Calculated properties

LaIrSi3 (I4mm, No. 107) | r²SCAN | density of states within about 0.2 eV of the Fermi level: 0.305 states/eV per atom
RbTiOSe (Pmm2, No. 25) | r²SCAN | largest spin moment on one atom: 0.862 μB
HfTaN2 (P4/mmm) | PBEsol | density of states within about 0.2 eV of the Fermi level: 0.377 states/eV per atom | mean Fermi velocity: 9.749 10⁵ m/s
ScInN2 (R-3m) | r²SCAN | calculated band gap: 1.43 eV
LuScTa2O8 (P2, No. 3), -3% [001] uniaxial strain, lateral dimensions fixed | PBEsol | energy relative to the unstrained cell: 10.47 meV/atom | uniaxial stress, positive in tension: -9.103 GPa
Mg2HgZnO4 (P4/mmm), +1.5% biaxial strain in the (100) plane | PBEsol | density of states within about 0.2 eV of the Fermi level: 0.092 states/eV per atom | energy relative to the unstrained cell: 1.642 meV/atom | mean in-plane stress, positive in tension: 2.076 GPa
NbWTi2O8 (Cm, No. 8), (001) in-plane biaxial strain of +1%, no out-of-plane cell relaxation | PBEsol | density of states within about 0.4 eV of the Fermi level: 0.246 states/eV per atom | energy relative to the unstrained cell: 3.549 meV/atom | mean in-plane stress, positive in tension: 4.510 GPa
orthorhombic CrVO4 (Cmcm), +1.6% biaxial strain in the (010) plane | PBEsol (remark: not the ground state) | calculated band gap: 0.45 eV [experiment: unstrained CrVO4 (orthorhombic CrVO4-type (phase III), Cmcm): band gap 2.62 eV (powder, 300 K, optical absorption)]